Calculated properties

According to PBE+D3(BJ), ordered Mg0.5Cd0.5Cl2 (space group No. 12) has a volume of 23.5 Å³/atom.
According to PBEsol, a (11-20) slab of ordered Cd0.5Zn0.5O (space group No. 156) (t_film = 6.8 Å) has a calculated band gap of 0.91 eV.
According to PBEsol, a Ga dopant on a Si site (GaSi) (next to 3 Hf and 6 Rh) in Hf3Rh3Si2Ge (space group No. 143) (substitution level 1/6) has a lattice constant a of 6.495 Å, a lattice constant c of 3.853 Å, a mean distance from the doped site to its 9 nearest neighbours of 2.623 Å and a change in volume per atom of 0.630 %.
In experiments on TlTaS3 (Pnma), the volume is 22.97 Å³/atom (diffraction). According to r2SCAN, TlTaS3 (space group No. 62) has a volume of 23.8 Å³/atom.
According to rev-vdW-DF2, a sheet of orthorhombic TlF (space group Pbcm) (2 layers) has a mean distance to the nearest neighbour of 2.469 Å, a height between the outermost atoms of 9.384 Å and a mean spacing of the layers of 6.223 Å.
According to PBEsol, the (100) surface of MgSiO3 (space group C2/m) (10.3 Å film) has an electron affinity of 3.31 eV.
According to PBE, MgHg3Ge2Se8 (space group C2) has an energy of mixing from Hg2GeSe4 and Mg2GeSe4 in the I-4 structure of 0.283 meV/atom.
Experiment gives Mg0.5Zn0.5O (alloy) a band gap of 4.5 eV (film, metastable solid solution). According to RPBE, MgZnO2 (space group R-3m) (under -3% of biaxial strain in the (0001) plane ({111} on the underlying cubic axes)) has a calculated widest gap near the Fermi level of 2.915 eV and a calculated gap between filled and empty levels of 2.915 eV.
At the LDA level, Sb substituting for Sn (site 2 of 2) in TiSn2S3Se3 (space group P3m1) (1 in 8) (remark: doubtful: the moment doesn't fit the electron count, so bands are partly filled on this k-mesh) shows a net spin moment of the cell of 0.523 μB and a largest spin moment on one atom of 0.067 μB.
At the LDA level, a (010) slab of FeNiB2 (space group No. 38) (t_film = 8.4 Å) shows a density of states within about 0.2 eV of the Fermi level of 0.601 states/eV per atom, a spin polarisation near the Fermi level of -20.80 % and a largest spin moment on one atom of 1.415 μB.
At the r2SCAN level, ordered Sc0.6Al0.3Ga0.1N (space group No. 38) shows a hole mass (harmonic mean over directions) of 0.348 m_e and an energy of mixing from Sc3Ga2N5 and Sc3Al2N5 in the I4/mmm structure of 0.642 meV/atom.
According to rSCAN, TeS3 (space group No. 229) (remark: doubtful) has a mean Fermi velocity of 11.51 10⁵ m/s.